At the PET-OMat-S (machine-learned potential) level, 8H-ZnS (+1.2% biaxial strain in the (0001) plane) shows an E(ε) − E(0) of 2.649 meV/atom and a ⟨σ_∥⟩ (tension positive) of 1.721 GPa.
At the GW (G0W0 from PBE) level, TiPtSi in F-43m, cubic (on the lattice of HfPtSi) shows a theoretical electronic band gap of 1.19 eV.
According to PBEsol, Ba3ZrTi2O9 in P4mm, tetragonal (+0.5% uniaxial strain along [001]) has an E(ε) − E(0) of 0.115 meV/atom and a uniaxial stress (tension positive) of 0.623 GPa.
According to WC, NbMo3N4 in P63mc (at 5 GPa) has a theoretical electronic band gap of 0.00 eV.
In experiments on unstrained AlSb (F-43m), the electronic permittivity is 10.2 (optical dielectric constant). In experiments on unstrained AlSb (zincblende, F-43m), the refractive index is 3.4 (at 785 nm). At the PBEsol level, wurtzite AlSb (-4.5% biaxial strain in the (0001) plane) (remark: doubtful) shows a direction-averaged optical dielectric constant of 11.63 and a zero-frequency electronic refractive index (directional average) of 3.411.
In the lab, unstrained SiO2 (P42/mnm) shows an optical gap of 8.75 eV (single crystal, 290 K, optical absorption threshold). According to HSE06@PBE, stishovite (SiO2) (+2.4% shear strain between [100] and [001]) has a theoretical minimum direct band gap of 7.833 eV.
According to PBE, Ca3Mn2Ga2 in Pbcm has an average volume per atom of 23.8 Å^3/atom.
At the PBE+D3(BJ) level, ordered In1.5Ga0.5O3 in R32, rhombohedral shows an electron band mass of 0.17 m_0.